Simulation summary

formula	space group	case	theory	volume [Å³ per atom]	experiment
CaAu2InS4	I-42m, No. 121	-	HSEsol	21.1	-
LuNi	Pm-3m, No. 221	-	DFT (r2SCAN)	17.5	-
Ta2CoAl3	R-3m, No. 166	-	r²SCAN+rVV10	14.5	-
Co3InN	Pm-3m	-	GAM	11.6	-
Mg5VO6	C2/m, No. 12	-	hybrid DFT (HSE06)	9.4	-
gallium antimonide (GaSb)	-	under an applied pressure of 4.5 GPa	DFT (r2SCAN)	26.9	-
MgIn2GeN4	I-42m	-1.5% biaxial strain in the (100) plane	PET-OMAD-S (machine-learned potential)	13.4	-
ordered InP0.25Sb0.75	R3m, No. 160	-	DFT-LDA	31.4	-
VTaCN	P31m, No. 157	-	LAK	11.0	-
K2H2Te	C2/c	-	PBEsol+SOC	26.5	-
HfAu2Al	P63/mmc, No. 194	-	DFT (r2SCAN)	18.2	-
zinc selenide (ZnSe)	P3m1, No. 156	under biaxial strain of +1% in the (0001) plane	PET-OMAD-S (machine-learned potential)	22.7	unstrained ZnSe (F-43m): volume 22.55 Å³/atom (diffraction)